DFT results

We ran PET-OMat-S (machine-learned potential) on orthorhombic HfTa2Si6 [C222, No. 21] and found that its bulk modulus is 167 GPa.
When rock-salt ScN is calculated with DFT (LDA), the bulk modulus is 221 GPa. Experimentally, ScN (Fm-3m) has a bulk modulus of 221 GPa (powder, synchrotron XRD in a diamond anvil cell to 53.9 GPa).
When monoclinic SnMoTe4 [P2/m, No. 10] is calculated with DFT (LDA), the bulk modulus is 44 GPa.
When monoclinic Ta4Ti2N3 [C2/m, No. 12] is calculated with MACE-MPA-0 (machine-learned potential), the bulk modulus is 275 GPa.
When hexagonal LaYCo6Sn4 [P6/mmm, No. 191] is calculated with PET-OMat-S (machine-learned potential), the bulk modulus is 116 GPa.
When Hg3Zn3S5Se [P3m1] is calculated with PET-OMat-S (machine-learned potential), the bulk modulus is 55 GPa.
When tetragonal HfSi5N8 [I-4, No. 82] is calculated with GFN1-xTB (tight binding), the bulk modulus is 189 GPa.
When rutile-type WO2 is calculated with DFT (r2SCAN), the bulk modulus is 318 GPa.
We ran DFT-PBE on CaAl2Si2-type BaCd2As2 and found that its bulk modulus is 45 GPa.
We ran rev-vdW-DF2 on trigonal SrBrI [P3m1, No. 156] and found that its bulk modulus is 13 GPa.
We ran MACE-MPA-0 (machine-learned potential) on tetragonal Ag2CuIn [I-4m2, No. 119] and found that its bulk modulus is 80 GPa.
When trigonal Ga3AlN3P [P3m1, No. 156] is calculated with PET-OMAD-S (machine-learned potential), the bulk modulus is 143 GPa.
When monoclinic LaNbO4 [P2/c, No. 13] (constrained to the YNbO4 lattice) is calculated with DFT (r2SCAN), the bulk modulus is 228 GPa. Experiment gives LaNbO4 (C2/c) a bulk modulus of 111 GPa (high-pressure study to 3.3 GPa).
We ran PET-OMat-S (machine-learned potential) on In3BAs4 [Pm] and found that its bulk modulus is 55 GPa.
We ran DFT-PBE on Ge2Si3 [Imm2] and found that its bulk modulus is 77 GPa.
We ran DFT-PBEsol on BaSnZr2O6 [Pmm2] and found that its bulk modulus is 134 GPa.
We ran PBE+D3(BJ) on monoclinic InS [C2/m, No. 12] and found that its bulk modulus is 36 GPa.
When cubic MoCo2 [Fd-3m, No. 227] is calculated with DFT-PBEsol, the bulk modulus is 271 GPa.
When tetragonal ordered InP0.5As0.5 [I-42d, No. 122] is calculated with DFT-PBEsol, the bulk modulus is 61 GPa.
When W3Mo2C5 [Cm] is calculated with SevenNet-0 (machine-learned potential), the bulk modulus is 375 GPa.
We ran DFT-PBE on hexagonal WS3 [P6/mmm, No. 191] and found that its bulk modulus is 75 GPa.
We ran DFT-PBE on trigonal Ga3PAs2 [P3m1, No. 156] and found that its bulk modulus is 67 GPa.
When LiInTe2 [P3m1] is calculated with PET-MAD-S 1.6 (machine-learned potential), the bulk modulus is 24 GPa.
When Ga4As3F3 [C2] is calculated with PET-MAD-S 1.6 (machine-learned potential), the bulk modulus is 47 GPa.
When cubic Hf3Ge [Pm-3n, No. 223] (constrained to the Nb3Ge lattice) is calculated with DFT (r2SCAN), the bulk modulus is 208 GPa.
We ran SevenNet-0 (machine-learned potential) on tetragonal Mn2FePt9 [P4/mmm, No. 123] and found that its bulk modulus is 225 GPa.
When cubic NaMgF3 [Pm-3m, No. 221] is calculated with SevenNet-l3i5 (machine-learned potential), the bulk modulus is 67 GPa. Experimentally, NaMgF3 (perovskite, Pnma) has a bulk modulus of 75.7 GPa (298 K, adiabatic, Voigt-Reuss-Hill average).
We ran DFT-PBE on zinc-blende SiC and found that its bulk modulus is 212 GPa. Experimentally, it has a bulk modulus of 224 GPa (β (cubic)).
When cubic Ru [Fm-3m, No. 225] is calculated with DFT-PBEsol, the bulk modulus is 336 GPa. As measured, Ru (P63/mmc) has a bulk modulus of 321 GPa.
When trigonal ordered HgSe0.5Te0.5 [P3m1, No. 156] is calculated with DFT (LDA), the bulk modulus is 50 GPa.
When orthorhombic ordered Sn0.5Ge0.5S [Pmc21, No. 26] is calculated with rev-vdW-DF2, the bulk modulus is 33 GPa.
When cubic ZnTe [F-43m, No. 216] is calculated with Stillinger-Weber (force field), the bulk modulus is 51 GPa. When ZnTe (F-43m) is measured, the bulk modulus is 51 GPa (cubic ZnS type, mean cation polyhedral modulus, equals crystal's by symmetry).